DFT results

Task: estimate the PET-OMAD-S (machine-learned potential) result for double perovskite Cs2F6NaSc (remark: without LO-TO splitting).
Answer: highest optical phonon frequency at Γ 477 cm-1

Q: What does MACE-MPA-0 (machine-learned potential) give for W3Re (P42/mmc) (remark: without LO-TO splitting)?
A: The highest optical phonon frequency at Γ is 221 cm-1.

Q: What does DFT-PBEsol give for trigonal CdMgTe3Zn (P3m1) (remark: without LO-TO splitting)?
A: The highest optical phonon frequency at Γ is 266 cm-1.

Q: What does DFT-PBEsol give for tetragonal Ag2NiRh (P4/mmm) (remark: without LO-TO splitting)?
A: The highest optical phonon frequency at Γ is 234 cm-1.

Q: What does DFT (LDA) give for tetragonal C2HfTa (P4/mmm) (remark: without LO-TO splitting)?
A: The highest optical phonon frequency at Γ is 658 cm-1.

Task: estimate the MACE-MPA-0 (machine-learned potential) result for cubic RuTaVW (F-43m) (remark: without LO-TO splitting).
Answer: highest optical phonon frequency at Γ 251 cm-1

Q: What does DFT-r2SCAN give for rock-salt NTi (remark: without LO-TO splitting)?
A: The highest optical phonon frequency at Γ is 523 cm-1.

Q: What does DFT-PBEsol give for orthorhombic GeNbSiTi (Cmm2) (remark: without LO-TO splitting)?
A: The highest optical phonon frequency at Γ is 383 cm-1.

Q: What does DFT-PBEsol give for zinc-blende AsGa (F-43m) (applied [110]–[001] shear of +1.5%) (remark: without LO-TO splitting)?
A: The highest optical phonon frequency at Γ is 270 cm-1.
In experiments on unstrained AsGa (F-43m), the highest zone-centre phonon is 269.1 cm⁻¹ (polycrystal, 295 K, micro-Raman).

Task: estimate the DFT-PBEsol result for tetragonal NTiW (P4/nmm) (remark: without LO-TO splitting).
Answer: highest optical phonon frequency at Γ 547 cm-1

Task: estimate the DFT-PBEsol result for tetragonal ordered Cd0.5Zn0.5S (P-4m2) (remark: without LO-TO splitting).
Answer: highest optical phonon frequency at Γ 314 cm-1

Task: estimate the PET-OMAD-S (machine-learned potential) result for rock-salt YSe (Fm-3m) (remark: without LO-TO splitting).
Answer: highest optical phonon frequency at Γ 208 cm-1